First-principles data

compound & space group & system & functional & remark & result & expt. \\
\hline
cristobalite-like germanium diselenide & No. 122 & Zn dopant on a Ge site (ZnGe), dopant: Zn, 10% & DFT (PBEsol) & doubtful: the moment doesn't fit the electron count, so bands are partly filled on this k-mesh & calculated widest gap near the Fermi level 0.912 eV; calculated gap between filled and empty levels 0.000 eV & undoped GeSe2 (P21/c): band gap = 2.74 eV (at an unstated temperature) \\
ScRu3Sn2 & P-3m1 & - & DFT (PBEsol) & - & formation energy -0.43 eV/atom & - \\
Ga12Al4AsN13P2 & P3m1 & far pair & DFT (PBEsol) & - & density of states within about 0.4 eV of the Fermi level 0.042 states/eV per atom & - \\
orthorhombic GdPd2Si(100) surface & No. 62 & 11.0 Å slab & HISS & - & magnetic moment 1.84 μB/atom & - \\
KNaTl2O2 & Cm & (010) surface, 5.3 Å film & DFT (PBEsol) & - & electron affinity 2.60 eV & - \\
trigonal VW4CN4 & No. 156 & neutral W-on-vanadium antisite (W_V), 40-atom supercell, elemental reference states & DFT (PBEsol) & - & formation energy 2.11 eV & - \\
hexagonal barium iridate (BaIrO3) & No. 186 & (10-10)-oriented surface, 9.9 Å slab & hybrid DFT (HSE06) & - & density of states within about 0.2 eV of the Fermi level 0.304 states/eV per atom & - \\
Ba2Cu2O3 & - & (100) film, about 13 Å thick (on the ordered crystal's own axes) & hybrid DFT (HSE06) & - & ionization potential 4.47 eV & - \\
rhombohedral Cu4Zn3 & No. 148 & Ga dopant on a Zn site (GaZn), site fraction 1/12 & hybrid DFT (HSE06) & - & density of states within about 0.4 eV of the Fermi level 0.218 states/eV per atom & - \\
FeSi2 & Cmce & S substituting for Si (site 2 of 2), 1 in 16 & MACE-MPA-0 (machine-learned potential) & - & substitution energy 1.11 eV & - \\
tetragonal neptunium diarsenide (NpAs2) & No. 129 & neutral As vacancy defect (VAs) (5-fold site), 24-atom simulation cell & DFT (PBEsol) & - & density of states within about 0.4 eV of the Fermi level 2.033 states/eV per atom; spin polarisation near the Fermi level 81.38 %; net spin moment of the cell 25.2 μB; largest spin moment on one atom 3.050 μB & - \\
rhombohedral Sr2AsI(11-20) surface & No. 166 & 9.1 Å slab & HISS & - & calculated band gap 1.82 eV & - \\
monoclinic NbWMoSe6 & No. 8 & N dopant on a Se site (NSe) (site 3 of 6), site fraction 1/18 & HSE06+D3(BJ) & - & density of states within about 0.4 eV of the Fermi level 0.257 states/eV per atom & - \\
hexagonal Ti2Sn & No. 194 & Lu dopant on a Ti site (LuTi) (11-fold site), dopant: Lu, 4.17% & hybrid DFT (HSE06) & doubtful: the average over energy may be far from the value at the Fermi level itself, and can even change the other way & density of states within about 0.4 eV of the Fermi level 0.469 states/eV per atom & - \\
trigonal Cu2TiF6 & No. 162 & - & DFT (PBEsol) & - & calculated band gap 0.80 eV & - \\
tetragonal TiAg3Zn12 & No. 123 & neutral Ag vacancy defect (VAg) (site 2 of 2), 32-atom simulation cell & DFT (r2SCAN) & - & density of states within about 0.4 eV of the Fermi level 0.325 states/eV per atom & - \\
tetragonal HgSb2(110) surface & No. 141 & 8.2 Å slab & DFT (r2SCAN) & - & electron affinity 3.78 eV & - \\
α-RhBi2(001) surface & - & 6.2 Å slab & r2SCAN+D3(BJ)-ATM & - & surface energy 0.47 J/m2 & - \\
monoclinic Fe2AgS3(010) surface & No. 14 & 9.2 Å slab & DFT (PBEsol) & doubtful: the run may have ended in a false, metastable or unconverged electronic or spin state & spin polarisation near the Fermi level -6.04 % & - \\
Mg3PtAu2 & P4/mmm & (101) surface, 6.0 Å film & hybrid DFT (HSE06) & - & calculated band gap 0.00 eV & - \\
tetragonal Rh2NiAl3 & No. 123 & - & r2SCAN+SOC & - & density of states within about 0.2 eV of the Fermi level 0.393 states/eV per atom & - \\
orthorhombic Zr3TaSi2 & No. 42 & - & DFT (r2SCAN) & - & density of states within about 0.4 eV of the Fermi level 0.426 states/eV per atom & - \\
rhombohedral Nb2WMo4 & No. 160 & - & AM05 & - & density of states within about 0.4 eV of the Fermi level 0.514 states/eV per atom & - \\
orthorhombic tungsten diphosphide & - & C dopant on a P site (CP) (5-fold site), dopant: C, 6.25% & hybrid DFT (HSE06) & - & density of states within about 0.4 eV of the Fermi level 0.155 states/eV per atom & - \\
orthorhombic Ca4PbGeO8 & No. 65 & - & SevenNet-l3i5 (machine-learned potential) & - & volume 13.8 Å³/atom & - \\
monoclinic ordered Cd4.5Zn6.5AlO12 & No. 8 & near pair & DFT (r2SCAN) & - & shortest distance between the two Al atoms 3.109 Å & - \\
HfSn4S9Se & - & neutral S vacancy (site 2 of 9) in a sheet, 30-atom cell & DFT (PBEsol) & - & calculated widest gap near the Fermi level 0.240 eV; calculated gap between filled and empty levels 0.240 eV & - \\
scheelite-type calcium molybdate & - & vanadium dopant on a Ca site, site fraction 1/8 & hybrid DFT (HSE06) & doubtful & calculated widest gap near the Fermi level 2.414 eV & undoped CaMoO4 (I41/a): band gap = 4.76 eV (single crystal, optical absorption edge) \\
orthorhombic trimanganese silicide (Mn3Si) & No. 59 & (100)-oriented surface, 4.1 Å slab & HISS & - & magnetic moment 2.93 μB/atom & - \\
trigonal Pb6Se5Te & No. 164 & - & DFT (r2SCAN) & - & formation energy -0.65 eV/atom & - \\
tetragonal Ti2WRu & No. 123 & Pd dopant on a Ru site (PdRu), dopant: Pd, 25% & DFT (r2SCAN) & - & lattice constant a 3.109 Å; lattice constant c 6.312 Å; mean distance from the doped site to its 8 nearest neighbours 2.719 Å; change in volume per atom 0.809 % & - \\
trigonal ordered Mg0.5Hg0.25Zn0.25S(11-20) surface & No. 156 & 9.9 Å slab & DFT (r2SCAN) & - & electron affinity 3.87 eV & - \\